formula; symmetry; system; method; remark; highest optical phonon frequency at Γ [cm-1]; experimental value
tetragonal LaNaOSe; P4/nmm, #129; -; SevenNet-l3i5 (machine-learned potential); without LO-TO splitting; 463; -
Si5C2Ge3; R3m; at 4 GPa; PBEsol; without LO-TO splitting; 731; -
orthorhombic NbW₃; Immm, #71; at p = 2 GPa; PBEsol; without LO-TO splitting; 266; -
hexagonal diamond Si; -; -; PET-MAD-S 1.6 (machine-learned potential); without LO-TO splitting; 509; highest zone-centre phonon 516 cm⁻¹ (4-layer polytype, powder, Raman at room temperature)
delafossite PdCoO2; R-3m; +1.2% biaxial strain in the (0001) plane; PBEsol; without LO-TO splitting; 684; unstrained PdCoO2 (delafossite, R-3m): highest zone-centre phonon 730 cm⁻¹ (single crystal)
monoclinic Ga₄SeS₃; Cm, #8; -; MACE-MPA-0+D3(BJ) (machine-learned potential); without LO-TO splitting; 341; -
orthorhombic CuAl₅; Pmmm, #47; -; optPBE-vdW; without LO-TO splitting; 308; -
trigonal MgHgTe₂; P3m1, #156; at p = 3 GPa; r²SCAN; without LO-TO splitting; 271; -
Mg6In2N; Fm-3m; -; WC; without LO-TO splitting; 436; -
tetragonal KSrZr₂O₆; P4/mmm, #123; -; SevenNet-0 (machine-learned potential); without LO-TO splitting; 695; -
orthorhombic SiSe₂; -; at p = 1 GPa; rev-vdW-DF2; without LO-TO splitting; 486; SiSe2 (bulk chain structure of edge-sharing tetrahedra, Ibam) at ambient pressure: highest zone-centre phonon 515 cm⁻¹ (Raman)
trigonal Nb₄W₅; P3̄m1, #164; -; r²SCAN; without LO-TO splitting; 245; -
Cu2CdSiS4; Pmn21; +1.5% uniaxial strain along [010]; r²SCAN; without LO-TO splitting; 515; -
chalcopyrite ZnGeAs₂; -; (110) in-plane biaxial strain of +2.4%; PBEsol; without LO-TO splitting; 260; unstrained ZnGeAs2 (I-42d): highest zone-centre phonon 276 cm⁻¹ (room-temperature micro-Raman)
Zn7S2Se2Te3; R3m; -; Stillinger-Weber (force field); without LO-TO splitting; 417; -
tetragonal CdZrZn₂; P4/mmm, #123; -; HSE06; without LO-TO splitting; 185; -